* Ti4O5(1 0 0) slab in I4/m, no. 87, 6.6 Å thin film: r2SCAN+D3(BJ)-ATM work function 2.18 eV
* ordered CoGe0.5Si0.5(1 0 0) slab in P2_1, no. 4, 13.5 Å thin film: PBEsol work function 4.58 eV
* TaMoN2(10-10) slab in P-3m1, no. 164, 5.0 Å thin film: vdW-DF work function 4.39 eV
* ordered Hf0.5Ti0.5N(1 0 0) slab in P4/nmm, no. 129, 9.4 Å thin film: PBE work function 3.47 eV
* OsSbS in P21/c, (001) surface, 8.7 Å film: PBEsol work function 4.62 eV
* KFe2As2(1 0 1) slab in I4/mmm, no. 139, 3.6 Å thin film: PBE work function 4.26 eV
* CrB-type ZrNi(0 1 0) slab, 9.9 Å thin film: PBE work function 3.55 eV
* NiGe, (001) slab, thickness ~12 Å, Si replacing the outermost Ge atoms: PBE work function 4.43 eV
* HfSeTe in P3m1, sheet, 5 layers: PW91 (remark: doubtful) work function 4.91 eV
* SrCaSn(0 1 0) slab in Pnma, no. 62, 5.1 Å thin film: PBE work function 2.48 eV
* Pt3Au2Ag(0 1 0) slab in Amm2, no. 38, 8.3 Å thin film: PBEsol work function 5.05 eV
* PbGeO4(0 1 0) slab in Cmmm, no. 65, 3.4 Å thin film: revPBE+D3(BJ) work function 5.86 eV
* MoP(11-20) slab in P-6m2, no. 187, 6.4 Å thin film: PBEsol work function 4.61 eV
* 3R graphite (C), isolated sheet, number of layers: 1: HSE06 (remark: doubtful) work function 4.30 eV; vs measured: C (P63/mmc): work function 4.8 eV (film, 7 layers, Kelvin probe force microscopy in ultra-high vacuum)
* ZrVNi4(1 0 0) slab in C2/m, no. 12, 11.7 Å thin film: LDA work function 4.93 eV
* CrB4(1 1 0) slab in Immm, no. 71, 4.9 Å thin film: PBEsol (remark: doubtful) work function 5.27 eV
* ordered NiGe0.5Si0.5(0 0 1) slab in P2_1, no. 4, 13.7 Å thin film: PBE work function 4.60 eV
* face-centered cubic Ni(0 0 1) slab, 8.7 Å thin film: PBE work function 4.95 eV; vs measured: work function 5.22 eV ((001) face)
* MoGe2, (001) slab, thickness ~12 Å, As replacing the outermost Ge atoms: PBE work function 4.70 eV
* HfZr2CN2 in I4mm, (110) surface, 4.6 Å film: PBE work function 2.59 eV
* HfN in P63/mmc, (10-10) surface, 5.5 Å film: PBE work function 3.89 eV; vs measured: HfN (Fm-3m): work function 3.7 eV
* NbWMo2(0 1 0) slab in Cmm2, no. 35, 4.5 Å thin film: r2SCAN work function 4.51 eV
* Te, (001) slab, thickness ~10 Å, Se replacing the outermost Te atoms: r2SCAN work function 5.69 eV
* Ni3IrGe2Si2 in I4mm, (100) surface, 9.3 Å film: r2SCAN work function 4.86 eV
* GeS, Sb incorporated on the S sublattice (Sb_S) in a sheet, Sb doping level: 12.5%: PBE work function 4.51 eV
* NaHg2(11-20) slab in P6/mmm, no. 191, 10.3 Å thin film: r2SCAN+D4+SOC work function 3.69 eV
* hcp Ru in P63/mmc, (10-10) surface, 14.0 Å film: PBEsol work function 4.92 eV; vs measured: work function 4.6 eV (single crystal, (10-10) face, recommended from several methods)
* HfTi2N3 in Immm, (001) surface, 4.6 Å film: PBE work function 3.41 eV
* CrSi in P213, (001) surface, 9.1 Å film: PBEsol (remark: doubtful) work function 4.43 eV; vs measured: CrSi (P213): work function 3.47 eV (298 K)
* rock-salt LuBi in Fm-3m, (001) surface, 18.4 Å film: LDA work function 4.27 eV
* L11 PtPd(11-20) slab, 8.4 Å thin film: LDA work function 5.28 eV
* Th2Al, (101) slab, thickness ~11 Å, Sc replacing the outermost Th atoms: PBEsol work function 3.49 eV